Within SCAN, tellurium-site phosphorus (PTe) in tetragonal CuBiOTe (space group P4/nmm) (1 in every 8 substituted) (remark: doubtful: it includes the strain energy of another functional's geometry) is found to have a substitutional energy of 0.5 eV. the orthorhombic IrPtGe2 (010) surface (space group Pmn21) (11.0 Å thick) was studied in DFT (LDA), where its WF equals 5.1 eV. tetragonal Rb2KAsClF5 (space group I4mm) was studied in HSE06@PBE, where its computed E_gap equals 5.4 eV. the δ-WN (11-20) surface (7.1 Å thick) was studied in DFT (LDA), where its WF equals 4.6 eV. Experimentally, WN (phase not stated) has a work function of 5 eV (capacitor top electrode material). Within DFT-PBEsol, hexagonal HfTa2NbN4 (space group P-6m2) is found to have a N(E) within ~0.4 eV of EF of 0.230 states/eV per atom. The neutral sulfur vacancy (VS) (site 3 of 5) in trigonal ZrSn4S10 (space group P-3m1) (45 atoms/cell) was studied in PBE+D3(BJ), where its mean radial displacement of the defect's first coordination shell (positive outward) equals 0.051 Å and its largest atomic shift in the host crystal equals 0.662 Å. Within DFT (LDA), a two-dimensional (2D) nanosheet of CdI2-type HfS2 (5L) is found to have an ionization potential of 6.3 eV. the trigonal CoCuSn2 (10-10) surface (space group P-3m1) (6.9 Å thick) was studied in DFT-PBEsol, where its surface energy equals 1.2 J/m². Within DFT-PBE, the (11-20) surface of NbGeCSi (space group P3m1) (7.3 Å film) is found to have a surface energy of 1.0 J/m². Within WC, a thin (100)-oriented layer of Zr4PtZn (t_film ≈ 11 Å, surface ∥ parent {001}_tet, Ta replacing the outermost Zr) is found to have a N(E) within ~0.2 eV of EF of 1.218 states/eV per atom. the orthorhombic Ni2GeSi (100) surface (space group Pmn21) (6.8 Å thick) was studied in DFT-PBE, where its avg. NN distance rNN equals 2.294 Å, its film thickness (nucleus to nucleus) equals 5.174 Å and its shortest interatomic distance d_min equals 2.243 Å. Within DFT-PBE, a neutral calcium antisite on the hafnium site (CaHf) in tetragonal CaMgHf2P4 (space group P4/mmm) (64 atoms/cell) is found to have a N(E) within ~0.4 eV of EF of 0.294 states/eV per atom. Within DFT-PBE, the (001) surface of Mo (space group Im-3m) (6.3 Å film) is found to have an avg. NN distance rNN of 2.611 Å, a film thickness (nucleus to nucleus) of 4.421 Å and a shortest interatomic distance d_min of 2.611 Å. Within MACE-MPA-0 (machine-learned potential), rhombohedral ScZnAlO4 (space group R3m) is found to have a G_Hill of 22.37 GPa, a Young's modulus (Voigt–Reuss–Hill average) of 63.90 GPa, an elastic tensor component C11 of 196.0 GPa, an elastic tensor component C12 of 176.4 GPa, an elastic tensor component C13 of 82.30 GPa and an elastic tensor component C33 of 264.8 GPa. Within DFT (LDA), neutral hydrogen in an interstitial position (H(i)) in wurtzite BP (72-atom simulation cell, P-rich chemical potentials) is found to have a defect formation enthalpy ΔHf of 2.3 eV. The neutral hafnium vacancy (VHf) in trigonal Ti2HfCN2 (space group P3m1) (24 atoms/cell) was studied in DFT-PBEsol, where its mean radial displacement of the defect's first coordination shell (positive outward) equals 0.066 Å and its largest atomic shift in the host crystal equals 0.101 Å. Within PBE0@PBE, a two-dimensional (2D) nanosheet of monoclinic In3GaTe2Se2 (space group Cm) (2L) (remark: doubtful) is found to have an electron affinity (EA) of 4.0 eV. Within DFT-PBE, orthorhombic BaAg2SnSe4 (space group I222) is found to have an average volume per atom of 30 Å³ per atom. Experiment gives it a volume of 27.81 Å³/atom (298 K, diffraction). Within DFT (LDA), a thin (001)-oriented layer of AlAs (approximately 8 Å thick) is found to have a WF of 4.8 eV. monoclinic Zn3Al5 (space group P2/m) was studied in AM05, where its N(E) within ~0.4 eV of EF equals 0.321 states/eV per atom. Within SevenNet-l3i5 (machine-learned potential), the hexagonal TiMoN2 (11-20) surface (space group P-6m2) (5.7 Å thick) is found to have a surface energy of 2.0 J/m². the orthorhombic ZrTiO4 (100) surface (space group Pmn21) (5.8 Å thick) was studied in DFT-PBEsol, where its ionization potential equals 7.5 eV. Within DFT-PBE, the (10-10) surface of Zr2CO (space group R-3m) (3.8 Å film) is found to have an avg. NN distance rNN of 2.172 Å, a film thickness (nucleus to nucleus) of 3.591 Å and a shortest interatomic distance d_min of 2.138 Å. monoclinic Hf2ZrC2N (space group C2/m) was studied in PET-OMat-S (machine-learned potential), where its speed of sound (shear waves, polycrystal) equals 3.976 km/s and its elastic-constant Debye temperature TD equals 564.9 K. A thin (11-20)-oriented layer of CaAl2Si2 (approximately 8 Å thick) was studied in DFT-PBE, where its electron affinity (EA) equals 3.5 eV. Within DFT-r2SCAN, the (11-20) surface of AlBN2 (space group P3m1) (10.0 Å film) (remark: doubtful: it includes the strain energy of another functional's geometry) is found to have a surface energy of 1.1 J/m². Platinum-site cobalt (CoPt) in orthorhombic SrPdPtAs2 (space group Cmme) (1 in every 6 substituted) was studied in SCAN, where its N(E) within ~0.4 eV of EF equals 0.484 states/eV per atom. Within DFT-HSE06, Li substituting for C (site 1 of 2) in graphite (C) (space group P63/mmc) (3.57% Li) (remark: doubtful) is found to have a computed maximum bandgap in the neighbourhood of the Fermi energy of 0.437 eV and a computed occupied-unoccupied gap of 0.437 eV. Experiment gives undoped C (graphite, P63/mmc) a band gap of 0.0 eV (0 K). Within DFT-PBEsol, orthorhombic CoPt2Si6 (space group Immm) is found to have a formation energy from the elements of -0.5 eV per atom. Within PET-OMAD-S+D3(BJ) (machine-learned potential), Mg4AsBr4Cl (space group P-6) is found to have a G_Hill of 9.24 GPa, a Young's modulus (Voigt–Reuss–Hill average) of 25.44 GPa, a largest normal-mode wavenumber at the simulation cell's Brillouin-zone center of 322.8 cm-1, a ΔH_mix relative to Mg4AsCl5 (P-62m) and Mg4AsBr5 (P-62m) of -5.476 meV per atom and a VRH Poisson's ratio of 0.376. The (010) surface of Ta5NbC3N3 (space group Amm2) (9.1 Å film) was studied in DFT-r2SCAN, where its avg. NN distance rNN equals 2.052 Å, its film thickness (nucleus to nucleus) equals 8.084 Å and its shortest interatomic distance d_min equals 1.951 Å. A neutral germanium antisite on the magnesium site (GeMg) in rhombohedral MgZnGe2O6 (space group R3) (40-atom cell, μi = μi(pure element)) was studied in AM05 (remark: doubtful: it includes the strain energy of another functional's geometry), where its defect formation enthalpy ΔHf equals 5.2 eV.